Computed values

| formula | symmetry | case | theory | remark | result | measured |
|---|---|---|---|---|---|---|
| Fe3Ge | Fm-3m | - | r²SCAN-L | - | electronic density of states near the Fermi level (within about 0.4 eV) 0.854 states/eV per atom; spin polarization near EF -36.75 %; maximum site-projected spin moment 2.534 μ_B | Fe3Ge (Pm-3m): ordered moment = 2.2 μB (for Fe, magnetization and Mossbauer spectroscopy) |
| Hf3Ta4NbC8 (hafnium tantalum niobium carbide) | P2/m | - | PBEsol | - | electronic density of states near the Fermi level (within about 0.4 eV) 0.275 states/eV per atom | - |
| chalcopyrite AgInS2 | I-42d | Ti substituting for Ag, 1 in 8 | r²SCAN | - | ΔE_sub -0.52 eV | - |
| Y2IrSi2 | P4/mbm | (100) surface, 12.9 Å film | HISS+SOC | doubtful: it includes the strain energy of another functional's geometry | E_surf 1.75 J/m² | - |
| Fe-Co-Pd-Ni compound Fe2CoPdNi2 | - | thin (100)-oriented layer, approximately 11 Å thick, indexed in the ordered unit cell, with Au on the outermost Ni sites | PBEsol | - | average nearest-neighbour interatomic distance 2.428 angstrom; geometric thickness (center to center of the outermost atoms) 10.53 angstrom; nearest-neighbour distance from a substitution site to the rest of the slab 2.609 angstrom | - |
| Sc-Co-Au compound ScCo4Au | F-43m | point defect Ga_Au, site fraction 1/4 | PBEsol+DMFT | - | max. long-lived d moment (PM state) 0.781 μ_B; maximum instantaneous local moment of a d shell 1.573 μ_B | - |
| Co-Ni-Cu compound CoNi5Cu4 | P4/mmm | - | r²SCAN | - | atomic volume 10.8 A^3/atom | - |
| WSnS4 (tungsten tin sulfide) | Pmmn | - | rVV10 | without LO-TO splitting | ω_max(Γ) 377 cm-1 | - |
| Mg3ZnCd6S2Te8 | P1 | - | r²SCAN | - | avg. NN distance (Zn) 2.361 angstrom | - |
| Y2Te3 (yttrium telluride) | Fddd | (100) facet, 8.6 Å thick film | HISS | - | E_vac − E_VBM 5.65 eV | - |
| Co-Ni-Al compound CoNi2Al4 | R-3m | (0001) facet, 12.9 Å thick film | r²SCAN | - | E_surf 1.75 J/m² | - |
| ZrMo3S5Te3 | P3m1 | neutral S interstitial, 36-atom cell | rVV10 | - | electronic density of states near the Fermi level (within about 0.4 eV) 0.284 states/eV per atom; spin polarization near EF 3.39 %; maximum site-projected spin moment 0.179 μ_B | - |
| CsRbAg2S6 (cesium rubidium silver sulfide) | C2 | - | PET-OMat-S+D3(BJ) (machine-learned potential) | - | vt (polycrystal) 1.316 km/s; Debye temperature ΘD from the average sound velocity 147.5 K | - |
| Sn5S4Se6 | P3m1 | - | r²SCAN+D3(BJ) | - | cell parameter a 3.759 angstrom; c 30.59 angstrom | - |
| Fe-Al compound Fe5Al2 | R-3m | - | PBEsol | - | electronic density of states near the Fermi level (within about 0.4 eV) 0.755 states/eV per atom; spin polarization near EF -16.37 %; maximum site-projected spin moment 2.360 μ_B | - |
| Cd3ZnS3Te | Cm | - | Stillinger-Weber (force field) | - | incompressibility 63 GPa | - |
| Rh-Al compound RhAl2 | P-62m | - | rMS-RPBEl | - | electronic density of states near the Fermi level (within about 0.4 eV) 0.291 states/eV per atom | - |
| Sc-Ti compound ScTi3 | P63/mmc | - | r²SCAN | - | cell parameter a 6.079 angstrom; c 4.709 angstrom | - |
| RbYIn2I6 (rubidium yttrium indium iodide) | R3 | - | HSE06 | - | calculated electronic band gap 3.29 eV | - |
| Fe2Co3Ge (iron cobalt germanide) | P-3m1 | point defect Cr_Fe (site 2 of 3), site fraction 1/12 | PBEsol | - | electronic density of states near the Fermi level (within about 0.4 eV) 0.904 states/eV per atom; spin polarization near EF -51.56 %; total magnetization of the cell 57.86 μ_B; maximum site-projected spin moment 2.807 μ_B | - |
| FeIr6Ga5 | C2/m | - | r²SCAN+rVV10 | - | electronic density of states near the Fermi level (within about 0.4 eV) 0.470 states/eV per atom; spin polarization near EF -19.49 %; maximum site-projected spin moment 3.399 μ_B | - |
| AgAlO2 | Pna21 | Pb substituting for Al, 1 in 8 | r²SCAN+rVV10 | - | ΔE_sub 7.02 eV | - |
| BaYSe2F | P4/mmm | point defect v_Y^0, 30-atom supercell, elemental reference states | r²SCAN+D3(BJ) | - | formation enthalpy 9.79 eV | - |
| Si7C2Ge5 | C2 | point defect Sn_Si (site 4 of 4), site fraction 1/21 | r²SCAN | - | cell parameter a 11.61 angstrom; length of lattice vector b 5.241 angstrom; c 8.234 angstrom; average distance from the dopant site to its 2 nearest neighbors 2.247 angstrom; ΔV/V (per-atom volumes) 1.856 % | - |
| Zr2Nb2C3 | R-3m | - | LDA | - | electronic density of states near the Fermi level (within about 0.2 eV) 0.589 states/eV per atom | - |
| SrMgRh4 | F-43m | - | HSE12 | doubtful: the average over energy may be far from the value at the Fermi level itself, and can even change the other way | electronic density of states near the Fermi level (within about 0.4 eV) 0.562 states/eV per atom | - |
| NbPt | P4/mmm | neutral O interstitial, 32-atom cell, Nb-rich | HSE06 | doubtful: it includes the strain energy of another functional's geometry | formation enthalpy -1.46 eV | - |
| Mg2Zn3S2O3 | P1 | - | MACE-MPA-0+D3(BJ) (machine-learned potential) | - | Voigt–Reuss–Hill shear modulus 27.11 GPa; modulus of elasticity (Hill average) 73.79 GPa; maximum zone-centre vibrational frequency of the computational cell 497.0 cm-1; mixing energy relative to Mg2Zn3O5 and Mg2Zn3S5 in the C2 structure 55.00 meV atom⁻¹; Poisson's ratio (Hill) 0.361; polycrystalline longitudinal sound velocity 5.573 km/s | - |
| Cr-Co-Ir compound Cr2Co3Ir3 | Fmmm | - | BLYP | doubtful | magnetization M 0.01 μ_B/atom | - |
| CsK2CoO2 (cesium potassium cobalt oxide) | I4/mmm | point defect Ba_Cs, site fraction 1/5 | r²SCAN | doubtful: the moment doesn't fit the electron count, so bands are partly filled on this k-mesh | total magnetization of the cell 9.889 μ_B; maximum site-projected spin moment 1.771 μ_B | - |
| NaBa3NbO6 | R-3c | neutral Nb vacancy, 44-atom cell, from the pure elements | SevenNet-0+D3(BJ) (machine-learned potential) | - | formation enthalpy 14.88 eV | - |
| Co-Ga compound Co4Ga | I4/m | - | r²SCAN | - | magnetization M 1.35 μ_B/atom | - |